First-principles data

ordered In$_{0.75}$Ga$_{0.25}$P in Cm, (100)-plane biaxial strain: +1% by HSE06@PBE → computed band gap 1.1 eV; vs experiment: In0.75Ga0.25P (P63mc): band gap 1.6 eV (nanostructure, 10 K, photoluminescence assigned to band-to-band emission)
NiAl$_2$ in P$\bar{3}$m1 by PBEsol → unit cell dimension a 2.781 Å, c-axis lattice parameter 6.047 Å, ρ$_{calc}$ 4.619 g/cm3, mean NN distance 2.454 Å, shortest center-to-vertex distance in the Al coordination polyhedron 2.454 Å, maximum first-shell bond length around aluminum 2.454 Å
Mg$_2$Lu in P6$_3$/mmc by TPSS → DOS near E$_F$ (about ±0.2 eV) 0.916 states/eV per atom
LiLaTiO4 in P4/nmm, -2.25% biaxial strain in the (001) plane by PBE → unit cell dimension a 3.683 Å, c-axis lattice parameter 12.79 Å, ρ$_{calc}$ 4.935 g/cm3, mean NN distance 2.039 Å, shortest center-to-vertex distance in the La coordination polyhedron 2.405 Å, maximum first-shell bond length around lanthanum 2.661 Å; vs experiment: unstrained LiLaTiO4 (P4/nmm): a = 3.772, c = 12.083 Å (diffraction)
Cu$_6$SnSb in Pmm2 by PBE → formation energy 0.0 eV/atom
Al4PAs3 in Amm2, +2.25% biaxial strain in the (001) plane by GFN1-xTB (tight binding) → V/N 22 Å^3/atom
Al$_2$AsBi in P3m1 by PBE0 → computed lowest direct bandgap 0.851 eV
LiPtInPb in F$\bar{4}$3m by PBE → DOS near E$_F$ (about ±0.2 eV) 0.326 states/eV per atom, average electron speed at the Fermi level 8.584 10⁵ m/s
TaNbO5 in Cm, -2.25% biaxial strain in the (001) plane by HSE06@PBE → computed lowest direct bandgap 5.001 eV
Sn2FeWO6 in C2/m by r2SCAN → magnetic moment 0.0 μB per atom
Ca$_2$HgH$_6$ in I4/mmm by r2SCAN → DOS near E$_F$ (about ±0.2 eV) 0.060 states/eV per atom
GdGa$_2$AlO$_6$ in Cm, in the InGa$_2$AlO$_6$ lattice by PBE → magnetic moment 0.7 μB per atom
spinel Si$_3$N$_4$, at 1.5 gigapascals by PW91 → computed lowest direct bandgap 3.346 eV; vs experiment: Si3N4 (Fd-3m) at ambient pressure: band gap 5.05 eV
ordered Ge$_{0.125}$Si$_{0.875}$C in R3m, (0001)-plane biaxial strain: -0.8% by GFN1-xTB (tight binding) → average electron effective mass 0.57 m₀
AgCuO in Cmme by HSEsol → computed band gap 1.5 eV
ZnO in F-43m, -3% uniaxial strain along [111] by GW (G₀W₀@LDA) → computed lowest direct bandgap 2.123 eV; vs experiment: unstrained ZnO (zinc blende, F-43m): band gap 3.27 eV